First-principles data

W2MoS9 (Cmmm)
functional: revTPSS
density of states within about 0.4 eV of the Fermi energy: 0.566 states/eV per atom

BaSrNiSbO6 (F-43m, No. 216)
functional: DFT-PBEsol
volume: 12.4 Å3/atom

Pb2ScTaO6 (P4/mmm)
functional: DFT-r2SCAN
lowest ω_opt(Γ) (< 0 if imaginary): -145.2 cm^-1

Al4AsSb3 (I-42m), +1.2% biaxial strain in the (001) plane
functional: DFT-PBEsol
lattice parameter a: 6.120 Å
unit cell dimension c: 11.93 Å
mass per unit volume: 4.076 g cm⁻³
average nearest-neighbor distance ⟨d_NN⟩: 2.564 Å
minimum distance from Al to its nearest neighbors: 2.499 Å
longest Al–neighbour distance in the first coordination sphere: 2.692 Å

InGaAl2N4 (Pm, No. 6)
functional: PBE+D4
ΔE_f: -0.89 eV/atom

ordered PtS1.25Se0.75 (Cm, No. 8)
functional: DFT (LDA)
remark: doubtful: it includes the strain energy of another functional's geometry
ΔE_f: -0.46 eV/atom

HFeO2 (C2/c, No. 15)
functional: DFT-HSE06
net magnetic moment μ: 0.00 μ_B/atom

AuBiF4 (Cmmm, No. 65)
functional: r2SCAN+D3(BJ)
remark: doubtful
lattice parameter a: 7.334 Å
unit cell dimension c: 3.776 Å

Ni3Al4 (C2/m, No. 12), under uniaxial strain of +0.5% in the [010] direction
functional: DFT (LDA)
density of states within about 0.2 eV of the Fermi energy: 0.485 states/eV per atom
E(ε) − E(0): 0.100 meV/atom
uniaxial stress (tension positive): 0.578 GPa

WNb3Se7Te (P3m1, No. 156)
functional: r2SCAN+D3(BJ)
remark: doubtful
density of states within about 0.4 eV of the Fermi energy: 0.554 states/eV per atom

Co2InSb (P21, No. 4)
functional: DFT-PBEsol
volume: 15.1 Å3/atom

RhCu (Pmma, No. 51), under uniaxial strain of +2.4% in the [010] direction
functional: MACE-MPA-0 (machine-learned potential)
volume: 13.3 Å3/atom

B2 W0.5Mo0.5 (Pm-3m, No. 221), starting prototype: CsCl
functional: PET-OMat-S (machine-learned potential)
bulk modulus B_0: 273 GPa

AlInMnNi (P4/mmm, No. 123), (001)-plane biaxial strain: +2%
functional: DFT-r2SCAN
density of states within about 0.2 eV of the Fermi energy: 0.445 states/eV per atom
spin polarization P close to the Fermi level: -11.48 %
maximum site-projected spin moment: 3.426 μB

PbPt2S2Te (P-4m2), -0.8% biaxial strain in the (100) plane
functional: PET-OMAD-S (machine-learned potential)
E(ε) − E(0): 1.018 meV/atom
average in-plane stress (σ_xx + σ_yy)/2 (tensile > 0): -0.886 GPa

RbAgO (I4/mmm, No. 139), initial space group I4/mmm
functional: DFT-PBEsol
calculated band gap E_g: 1.48 eV

Ta2Co3Ag (R-3m)
functional: MACE-MPA-0 (machine-learned potential)
single-crystal elastic constant C44: 61.45 GPa
polycrystalline Poisson's ratio ν (Hill average): 0.347
v_L (polycrystal): 4.837 km s⁻¹
transverse sound velocity v_t of the polycrystalline aggregate: 2.340 km s⁻¹
θ_D from the mean sound velocity: 325.4 K

YInAlN3 (P3m1, No. 156), in the unit cell of ScInAlN3
functional: AM05
calculated band gap E_g: 1.36 eV

YMn3V3Ge6 (P6mm, No. 183), in the unit cell of YMn3Nb3Ge6
functional: DFT-PBEsol
average nearest-neighbor distance ⟨d_NN⟩: 2.602 Å
avg. NN distance at the V site (10 neighbors): 2.693 Å

HgZn4S3Se2 (R3m, No. 160)
functional: DFT-PBEsol
volume: 21.7 Å3/atom

vanadium diboride (VB2) (P63/mmc, No. 194), at a pressure of 8 GPa
functional: DFT-PBE
density of states within about 0.4 eV of the Fermi energy: 0.219 states/eV per atom

CdMg2O3 (P3m1, No. 156)
functional: MACE-MPA-0 (machine-learned potential)
volume: 13.7 Å3/atom

4H-silicon carbide, under uniaxial strain of +3% in the [0001] direction
functional: DFT-PBE
volume: 10.8 Å3/atom
experimental value: unstrained SiC (R3m): volume 10.33 Å³/atom (diffraction)

α-magnesium, (11-20)-plane biaxial strain: -2.4%
functional: vdW-DF-cx
volume: 22.2 Å3/atom
experimental value: unstrained Mg (P63/mmc): volume 23.79 Å³/atom (diffraction)